compound, space group, system, measured, functional, remark, result
TaCu2, I4/mmm, -, -, PET-OMat-S (machine-learned potential), -, heat of formation 0.10 eV per atom
TiMoNiAu, P4mm, -, -, GGA-PBEsol, without LO-TO splitting, ω_max(Γ) 253 1/cm
Ba2PtAu, Amm2, external pressure of 1.5 GPa, -, SevenNet-l3i5 (machine-learned potential), -, cell volume per atom 31.5 Å^3/atom
Sc3Hf2AlRh6, Immm, -, -, GGA-PBEsol, -, cell volume per atom 15.9 Å^3/atom
YScP2, R-3m, -, -, HSE, doubtful: it includes the strain energy of another functional's geometry, heat of formation -1.76 eV per atom
Te3SeO8, C2, -, Te3SeO8 (P-1): volume = 14.64 Å³/atom (diffraction), r²SCAN, -, cell volume per atom 14.8 Å^3/atom
ordered Cd0.5Hg0.5Se0.5Te0.5, Pm, +0.8% [001] uniaxial strain, -, MACE-MPA-0 (machine-learned potential), -, lowest optical phonon frequency at Γ (imaginary shown as negative) 22.70 1/cm
MgZnO2, P-6m2, at 2 GPa, -, r²SCAN, -, cell volume per atom 11.0 Å^3/atom